Calculated properties

ordered MgTe0.5S0.5 (No. 8); HSE06; average distance between Te and its 4 nearest neighbours 2.750 angstrom; average distance between S and its 4 nearest neighbours 2.508 angstrom
ordered In0.75Ga0.25Te0.25S0.75 (No. 6), +1% biaxial strain in the (001) plane; revM06; calculated band gap E_g 3.18 eV
MgAg2Cu (I4/mmm), +1.2% biaxial strain in the (110) plane; PBEsol; average DOS within approximately ±0.2 eV of the Fermi level 0.295 states/eV per atom; mean magnitude of the group velocity on the Fermi surface 12.02 10⁵ m/s; energy relative to the unstrained structure 2.044 meV atom⁻¹; average in-plane stress (σ_xx + σ_yy)/2 (tensile > 0) 1.796 GPa
VRuFe4 (No. 216), on the lattice of TaRuFe4; PBEsol+DMFT; highest long-lived on-site d-electron moment in the paramagnetic (PM) phase 1.375 μ_B; maximum instantaneous local moment of a d shell 2.216 μ_B; QP mass enhancement 3.007
ordered In0.25Ga0.75Sb0.25As0.75 (No. 38); SevenNet-l3i5 (machine-learned potential); V/N 26.6 Å3/atom
ordered TiVGe0.5Si0.5 (No. 99); rev-vdW-DF2; average DOS within approximately ±0.2 eV of the Fermi level 0.576 states/eV per atom
Rb2CdF6 (No. 225); r2SCAN; softest optical mode frequency at q = 0 (negative if unstable) 79.20 1/cm
Sc3NiCu2 (No. 123), on the lattice of Sc3NiZn2; PBEsol; ρ_0 × λ (∥ c) 11.31 10⁻¹⁶ Ω m²
CuAl5 (No. 47); PBEsol; electrical resistivity at 300 K 4.8 uOhm cm
Mg2Si (Fm-3m); vdW-DF-C09 (remark: without LO-TO splitting); ω_max(Γ) 286 1/cm [measured: highest zone-centre phonon 267 cm⁻¹ (at 300 K)]
Fe2CoMn2Ni (No. 99), on the lattice of Fe2CoPt2Ni; PBEsol+SOC; magnetic moment per atom 2.42 μB/atom
SrN6 (No. 70), at 5 GPa; r2SCAN; softest optical mode frequency at q = 0 (negative if unstable) -51.14 1/cm
2H-zinc sulfide; PBEsol+D3; V/N 19.1 Å3/atom [measured: volume 19.81 Å³/atom (diffraction)]
BaZnIn (No. 12); r²SCAN+SOC; average DOS within approximately ±0.4 eV of the Fermi level 0.634 states/eV per atom
In2Se (indium(I) selenide) (No. 164), -0.5% biaxial strain in the (11-20) plane; r2SCAN; V/N 27.2 Å3/atom
In2Al3As5 (I-4m2), at 3 GPa; HSE06; V/N 24.0 Å3/atom
TiZr2S3Se3 (No. 156); B1WC; calculated band gap E_g 1.01 eV
SrCu2Cd (R-3m); PBEsol; bulk elastic modulus 51 GPa
TiN (titanium nitride) (No. 194); r2SCAN (remark: without LO-TO splitting); ω_max(Γ) 639 1/cm
Cr2RuIr5 (I4/mmm); r2SCAN (remark: doubtful); formation energy -0.21 eV/atom
Pt2Cu3Al3 (P-62m); r2SCAN; V/N 14.0 Å3/atom
InAl2P2As (No. 156); r2SCAN; softest optical mode frequency at q = 0 (negative if unstable) 60.46 1/cm; direction-averaged lattice contribution to the thermal conductivity at 300 K 26.02 W/(m·K); basal-plane (⊥ c) lattice thermal conductivity at T = 300 K 31.14 W/(m·K); lattice thermal conductivity in the c direction at 300 K 15.77 W/(m·K); Tr(κ_L)/3 at 300 K with zero isotopic mass variance 26.05 W/(m·K)
Mg2Ga2S2Se3 (P-3m1); r²SCAN+D3(BJ)-ATM; V/N 22.0 Å3/atom
ordered Sn0.5Si2Ge1.5C (No. 44); PBEsol; average DOS within approximately ±0.2 eV of the Fermi level 0.150 states/eV per atom